Task: estimate the GGA-PBEsol result for Ni6GeSi (space group #123) ((001) plane strained biaxially by -2%).
Answer: volume 10.5 Å^3/atom

Task: estimate the GGA-PBE result for Ti2ZrHf2N5 (space group #8) ((010) plane strained biaxially by +2.4%).
Answer: volume 11.5 Å^3/atom

Q: What does PBEsol+U give for FeBi2ScO6 (space group #146) ((0001) plane strained biaxially by +1%)?
A: The volume is 13.1 Å^3/atom.

Task: estimate the rev-vdW-DF2 result for Ge2SbScTe5 (space group #156).
Answer: volume 29.2 Å^3/atom

Q: What does MACE-MPA-0 (machine-learned potential) give for orthorhombic tridymite (silica) (space group #20) ((001) plane strained biaxially by +1%)?
A: The volume is 16.1 Å^3/atom.
In the lab, unstrained SiO2 (C2221) shows a volume of 15.08 Å³/atom (diffraction).

Task: estimate the PET-OMat-S (machine-learned potential) result for SnCaF6 (space group #148).
Answer: volume 18.4 Å^3/atom

Task: estimate the PET-OMat-S+D3(BJ) (machine-learned potential) result for Sc7InN8 (space group P2/m) (-1.5% biaxial strain in the (001) plane).
Answer: volume 11.1 Å^3/atom

Q: What does r²SCAN give for Al2Sc5P7 (space group #12)?
A: The volume is 18.2 Å^3/atom.

Q: What does MACE-MPA-0+D3(BJ) (machine-learned potential) give for CdZn2In2O6 (space group R3m)?
A: The volume is 13.8 Å^3/atom.

Task: estimate the GGA-PBE result for RhLiF6 (space group #148).
Answer: volume 13.3 Å^3/atom
In experiments on it, the volume is 12.33 Å³/atom (diffraction).

Task: estimate the PBE+D3(BJ) result for Pt3S2Se4 (space group #12).
Answer: volume 19.2 Å^3/atom

Task: estimate the MACE-MPA-0 (machine-learned potential) result for Sc4C3N (space group #221).
Answer: volume 12.6 Å^3/atom

Q: What does LDA give for dicobalt carbide (space group #58)?
A: The volume is 8.6 Å^3/atom.
Experimentally, it has a volume of 9.38 Å³/atom (diffraction).

Q: What does GGA-PBEsol give for Au2O3I (space group R-3m) (at 8 GPa)?
A: The volume is 15.4 Å^3/atom.

Q: What does rigid-ion Morse (force field) give for Zr2GeSiO8 (space group #65)?
A: The volume is 10.8 Å^3/atom.

Q: What does GGA-PBEsol give for NiTa3Si4 (space group #6) ((001) plane strained biaxially by -4.5%)?
A: The volume is 14.2 Å^3/atom.

Task: estimate the GGA-PBEsol result for Y2O2Se (space group I4/mmm) (at 6 GPa).
Answer: volume 16.2 Å^3/atom

Task: estimate the GGA-PBE result for RuIr2Co (space group C2/m) (-0.8% biaxial strain in the (001) plane).
Answer: volume 13.4 Å^3/atom

Q: What does PET-MAD-S 1.6 (machine-learned potential) give for Nb2Ta3C5 (space group #166) ((0001) plane strained biaxially by -1%)?
A: The volume is 11.1 Å^3/atom.

Task: estimate the MACE-MPA-0 (machine-learned potential) result for NiCo2RuSi4 (space group #166) (-3.6% uniaxial strain parallel to [11-20]).
Answer: volume 11.3 Å^3/atom

Q: What does PET-OMAD-S (machine-learned potential) give for Zn3CdSe4 (space group #156)?
A: The volume is 23.8 Å^3/atom.

Q: What does SevenNet-l3i5 (machine-learned potential) give for PrBa2SbO6 (space group #225) ((110) plane strained biaxially by +2.4%)?
A: The volume is 17.0 Å^3/atom.

Q: What does GFN1-xTB (tight binding) give for Mo3WS8 (space group #25) ((010) plane strained biaxially by -2%) (remark: doubtful: it relaxed to a cell whose proportions differ from the given one's by over 8%)?
A: The volume is 17.0 Å^3/atom.

Q: What does GGA-PBE give for Pb11Si (space group P1)?
A: The volume is 30.8 Å^3/atom.